r2SCAN predicts that monoclinic Mg$_6$S$_5$Se (#12) has a volume of 18.1 Å³ per atom.

HSE06 predicts that monoclinic LaBiO$_2$S (#11) has a volume of 20.2 Å³ per atom.

PBEsol gives tetragonal ordered Si$_{0.75}$Ge$_{0.25}$O$_2$ (#81) a theoretical band gap of 5.16 eV.

HSE06 gives tetragonal Zn$_2$GeTe$_4$ (#82) a theoretical smallest direct gap of 1.215 eV.

LDA (VWN) predicts that trigonal GeSSe (#156) has a density of states within about 0.2 eV of the Fermi level of 0.184 states/eV per atom.

PET-MAD-S 1.6 (machine-learned potential) gives In3GaP2As2 (Amm2) a lowest optical phonon at the zone centre (negative if imaginary) of 47.37 cm⁻¹.

HSE06 predicts that HfTiN2 (Pmma) (remark: doubtful: it includes the strain energy of another functional's geometry) has an energy of formation of -1.70 eV per atom.

In the lab, MgSe (zincblende, F-43m) at ambient pressure shows a band gap of 4.0 eV. PBE0 gives rock-salt MgSe (#225) (under 4.5 GPa pressure) a theoretical smallest direct gap of 4.684 eV.

r2SCAN+D3(BJ) predicts that cubic ordered InAs$_{0.25}$P$_{0.75}$ (#221) (+2% uniaxial strain parallel to [110]) has a density of states within about 0.2 eV of the Fermi level of 0.556 states/eV per atom.

PET-OMat-S (machine-learned potential) gives hexagonal Zr$_2$GaC (#194) a lowest optical phonon at the zone centre (negative if imaginary) of 60.88 cm⁻¹.

PET-OMat-S (machine-learned potential) gives triclinic W$_3$NbMo$_2$Ru$_3$Ni$_3$ (#2) a volume of 14.2 Å³ per atom.

Experimentally, MgLiVO4 (Cmcm) at ambient pressure has a volume of 10.80 Å³/atom (293 K, diffraction). LDA+U predicts that MgLiVO4 (Cmcm) (at 10 GPa) has a volume of 9.6 Å³ per atom.

PBEsol gives tetragonal MoFe$_3$Si$_2$ (#123) (+0.8% uniaxial strain parallel to [001]) a theoretical band gap of 0.00 eV.

revTPSS predicts that orthorhombic Sr$_2$Cu$_3$AgTe$_4$ (#21) (remark: doubtful: it includes the strain energy of another functional's geometry) has an energy of mixing from SrAg2Te2 and SrCu2Te2 in the I4/mmm structure of 16.75 meV/atom.

HSEsol predicts that tetragonal Sc$_2$RuIr (#123) has a theoretical band gap of 0.00 eV.

r2SCAN-L predicts that trigonal MgCdZnO$_3$ (#156) has an energy of formation of -1.81 eV per atom.

HSE06 predicts that tetragonal Li$_4$OI$_2$ (#139) (lattice parameters set to Li$_4$OBr$_2$ values) has a theoretical smallest direct gap of 5.801 eV.

As measured, TeO2 (P41212) at ambient pressure has a refractive index of 2.35. HSE06+BSE gives orthorhombic TeO$_2$ (#43) (under 10 GPa pressure) a binding energy of the lowest direct exciton of 0.408 eV, an energy of the lowest bright exciton of 4.730 eV and a refractive index at 589 nm with excitons of 2.426.

LDA gives CrB-type NbB a density of states within about 0.2 eV of the Fermi level of 0.243 states/eV per atom and a mean Fermi velocity of 5.885 10⁵ m/s.

PBEsol predicts that MoNb5N6 (P-62m) has an elastic constant C33 of 651.3 GPa, an elastic constant C44 of 203.1 GPa, a Poisson's ratio (Hill average) of 0.251, a longitudinal speed of sound in a polycrystal of 8.508 km/s, a transverse speed of sound in a polycrystal of 4.909 km/s and an elastic Debye temperature of 745.0 K.

r2SCAN gives orthorhombic Sr$_2$AgMg (#38) a density of 3.590 g/cm³, a mean distance to the nearest neighbour of 3.168 Å, a lattice constant a of 4.704 Å, a lattice constant b of 4.831 Å, a lattice constant c of 12.52 Å and a mean distance from the Mg site to its 2 nearest neighbours of 2.812 Å.

HSE06 gives orthorhombic Al$_3$Rh$_3$NiPd$_2$Zn$_3$ (#44) an energy of formation of -0.88 eV per atom.

r2SCAN gives tetragonal MnFeZn$_4$ (#123) (-0.8% uniaxial strain parallel to [100]) a lattice constant c of 11.18 Å, a density of 7.594 g/cm³, a mean distance to the nearest neighbour of 2.654 Å, a shortest distance from Mn to its first shell of neighbours of 2.689 Å, a longest distance from Mn to its first shell of neighbours of 2.708 Å and a mean transverse strain of 0.237 %.

r2SCAN predicts that rhombohedral RuPt$_2$Al$_4$ (#166) (+2% uniaxial strain parallel to [0001]) has a volume of 15.2 Å³ per atom.